formula, space group, system, lab value, method, volume [Å³/atom]
PtNi3Ga4, R3, -, -, PET-MAD-S 1.6 (machine-learned potential), 13.0
InCuH2O2, P-4m2, at 6 GPa, -, BLYP, 10.9
Mg3ZnS3Se, Pmm2, -, -, WC, 22.8
WMoN2, P-3m1, +0.5% biaxial strain in the (0001) plane, -, PBE, 10.2
SnSi2Ge3, Cm, Imm2 order, -, PBE, 24.3
Ta2VMn, P2/m, -1% biaxial strain in the (001) plane, -, MACE-MPA-0 (machine-learned potential), 15.2
BaSrZrTiO6, Pmm2, -0.75% uniaxial strain along [001], -, vdW-DF-C09, 13.3
Pd2Ni2SiGe3, Pm, +2% biaxial strain in the (001) plane, -, MACE-MPA-0 (machine-learned potential), 14.9
TiTaW2Mo4, P4/mmm, -, -, PET-OMAD-S (machine-learned potential), 15.6
MgCrO4 (magnesium chromate), Cmcm, -, volume 11.78 Å³/atom (diffraction), PBEsol, 12.1
Ti2PdAu, Pmm2, -, -, LAK, 16.7
PbCdGeS4, I-4, -1.2% biaxial strain in the (001) plane, -, PBE, 29.6
Ga2PAs, P-4m2, -, -, PBEsol, 21.8
SnSi7, P-43m, -, -, GFN1-xTB (tight binding), 23.0
Ti2PdPtGeSi, Pmm2, -, -, PBEsol, 17.0
Ta2O5 (tantalum pentoxide), Cmmm, started as P2/m, Ta2O5 (Pmmm): volume 12.73 Å³/atom (diffraction), PBE, 14.2
MnFeCo3Ni3, P4mm, +1.5% biaxial strain in the (001) plane, -, MEAM (force field), 11.4
Hg4ZnS2Te3, R3m, -, -, PET-OMat-S (machine-learned potential), 31.4
Cd2Hg2ZnSe5, Imm2, -, -, Stillinger-Weber (force field), 26.8
InGaP2, P3m1, -, -, PET-OMAD-S+D3(BJ) (machine-learned potential), 22.1
CdHgSeTe, R3m, -, -, PBE+D3, 32.2
NiNbMo2, Fm-3m, -, -, r2SCAN, 15.0
YSc2P3, P4/mmm, -, -, r2SCAN, 20.3
Co2PtNi, Cmmm, -2.25% uniaxial strain along [001], -, PET-OMat-S (machine-learned potential), 12.1
AgIn, Pm, -, -, SevenNet-l3i5 (machine-learned potential), 21.6
GeSi5N8, I-4, -1.5% biaxial strain in the (001) plane, -, SevenNet-l3i5 (machine-learned potential), 9.9
GdTaO4 (gadolinium tantalate), P2/c, +4.5% biaxial strain in the (100) plane, unstrained GdTaO4 (P2/c): volume 12.61 Å³/atom (diffraction), PBEsol, 13.2
AuVC2O6, R-3, -, -, PET-OMat-S (machine-learned potential), 11.6
MoSi2 (molybdenum disilicide), Fm-3m, -, MoSi2 (I4/mmm): volume 13.42 Å³/atom (diffraction), PBEsol, 16.3
MgZn2O3, P-3m1, +1.5% biaxial strain in the (0001) plane, -, PBE, 10.2
In4PAs3, R3m, +3% biaxial strain in the (0001) plane, -, PET-OMat-S (machine-learned potential), 30.1
Cu2SnWO6, R-3, -, -, PBEsol, 10.9